Simulation summary

At the MACE-MPA-0 (machine-learned potential) level, Sn3PtS7Te (R3m) (+2% uniaxial strain along [0001]) shows a volume of 25 Å³/atom. At the HSE12s level, FeIrPdGa (F-43m) shows a volume of 14 Å³/atom. According to MACE-MPA-0 (machine-learned potential), SrCuO6I (P-31c) has a volume of 14 Å³/atom. At the PET-MAD-S 1.6 (machine-learned potential) level, monoclinic aluminum orthoniobate (C2/m) shows a volume of 12 Å³/atom. At the GFN1-xTB (tight binding) level, TiRh7 (Fm-3m) (+1% (110) biaxial strain) shows a volume of 14 Å³/atom. According to HSE06+D3(BJ), ordered In0.5Ga0.5S0.75Se0.25 (R3m) has a volume of 23 Å³/atom. At the r²SCAN level, TaNb2Ni2Al7 (Cm) (+3% strain applied along the [010] axis) shows a volume of 15 Å³/atom. At the r²SCAN level, Pb2SnS3 (Pmmn) shows a volume of 26 Å³/atom. At the PBEsol level, LaPd4Al2 (I4/mmm) shows a volume of 17 Å³/atom. At the rVV10 level, C16H10ZnN4O2 (P-1) shows a volume of 10 Å³/atom. At the EAM (force field) level, TiTaFePt (F-43m) shows a volume of 15 Å³/atom. According to PBEsol, NbV4Co5 (P4/mmm) has a volume of 12 Å³/atom. According to rev-vdW-DF2, W3MoS2Se4Te2 (P3m1) has a volume of 21 Å³/atom. At the rev-vdW-DF2 level, HRhS2 (Pmn21) shows a volume of 16 Å³/atom. According to r²SCAN, ordered YAs0.5Sb0.5 (P3m1) has a volume of 28 Å³/atom. At the HISS level, TiNb11 (Cmmm) shows a volume of 18 Å³/atom. At the WC level, antiperovskite Ca3SnO (-0.75% (110) biaxial strain) shows a volume of 22 Å³/atom. In experiments on unstrained Ca3SnO (Pm-3m), the volume is 22.59 Å³/atom (diffraction). According to PBEsol, Hf3Nb3Ir2 (Pmm2) has a volume of 18 Å³/atom. According to PBEsol, Ru3Pd3Al5Sn (Cmm2) has a volume of 14 Å³/atom. According to PBEsol, YSc2InN4 (P2/m) has a volume of 12 Å³/atom. According to PBEsol, AgAu5Sn4Sb4 (P-1) (at 1 GPa) has a volume of 24 Å³/atom. At the rVV10 level, NbWMoSe6 (Cm) (at 2 GPa) shows a volume of 21 Å³/atom. At the HSE06 level, InS (indium(II) sulfide) (F-43m) (under 1.5 GPa pressure) shows a volume of 29 Å³/atom. Experimentally, InS (Pnnm) at ambient pressure has a volume of 23.29 Å³/atom (diffraction). According to PBEsol, Ni2CoCuIn2 (P3m1) has a volume of 13 Å³/atom.